Calculated properties

compound; symmetry; case; lab value; method; result
MgCuAs; Pnma; (410) surface; -; DFT (PBEsol); E_vac − EF 4.37 eV
Cu2Nb8O21; C2/m; -; band gap 1.65 eV (powder, UV-vis diffuse reflectance); hybrid DFT (HSE06); calculated band gap Eg 2.11 eV
Cu3SnS4; I-42m; -; -; hybrid DFT (HSE06); E_f -0.39 eV/atom
Sc₅S₆(101̄); No. 12; -; -; DFT (r2SCAN); E_vac − EF 3.19 eV
Sr₇ZnMn₄Sb₄O₂₄; No. 1; -; -; hybrid DFT (HSE06); "theoretical density 5.92 g/cc; energy relative to competing phases 48 meV per atom"
GdI2; P63/mmc; -; -; r2SCAN+rVV10; "G 12 GPa; Young's modulus 31 GPa"
Ba₁₅MoP₄₈; No. 1; -; -; r2SCAN+rVV10; "theoretical density 3.83 g/cc; energy relative to competing phases 78 meV per atom; energy of cohesion 4.02 eV/atom"
W₂B(211); No. 140; -; -; RPBE; surface energy per unit area 2.91 J/m^2
CaFe₂O₄; No. 227; -; CaFe2O4 (Pnma): ordered moment 4 μB (for Fe, 4.2 K); r2SCAN+U; "max. atomic moment 4.02 μB; magnetic polarization J 0.00 T; energy change from FM to the most stable non-FM ordering -17 meV per magnetic atom"
Y₃InSe₆(110); No. 36; -; -; r2SCAN+rVV10; ionization potential 5.80 eV
CoAsS; No. 31; -; -; r2SCAN+rVV10; "G 113 GPa; Young's modulus 269 GPa"
PbSi₃(110); No. 115; -; -; r2SCAN+rVV10; surface energy per unit area 0.94 J/m^2
Rh₄SiAs₃(001); No. 6; -; -; the study of adsorption in HSE06+D4 (starting from r2SCAN's structures); CO adsorption energy (HSE06+D4) -1.25 eV
Bi₂(SO₃)₃; No. 14; -; -; hybrid DFT (HSE06); calculated band gap Eg 4.70 eV
Ta; Im-3m; no spin; Ta (Im-3m): bulk modulus 200 GPa (298 K, isothermal); DFT (r2SCAN); B0 204 GPa
Ti₄NiBi₂; No. 140; non-spin-polarized; -; DFT (r2SCAN); calculated band gap Eg 0.00 eV
CdGaSbTe; No. 160; -; -; r2SCAN+rVV10; atomic volume 31.3 Å3/atom
ordered CdSn₀.₅Si₀.₅As₂; No. 82; point defect Cr_Sn; -; the study of a defect (r2SCAN+rVV10, against HSE06's band edges); defect formation energy for a midgap Fermi level, minimized over the allowed atomic chemical potentials 1.26 eV
CaGa8Ge3Br32; C2/m; -; -; rev-vdW-DF2; atomic volume 32.6 Å3/atom
NaYTe4; P4/nbm; -; -; DFT (r2SCAN); "theoretical density 5.50 g/cc; energy relative to competing phases 38 meV per atom; energy of cohesion 3.40 eV/atom"
Ni6GaTe2; I-4m2; -; -; DFT (r2SCAN); B0 125 GPa
Zr₂CuAl₅; No. 139; -; -; DFT (r2SCAN); magnetic moment 0.00 μB per atom
Si3As4; P-43m; -; -; r2SCAN+rVV10; "theoretical density 4.27 g/cc; energy relative to competing phases 53 meV per atom; energy of cohesion 3.87 eV/atom"
Tb₄Sb₃Te; No. 221; -; -; r2SCAN+rVV10; E_f -1.50 eV/atom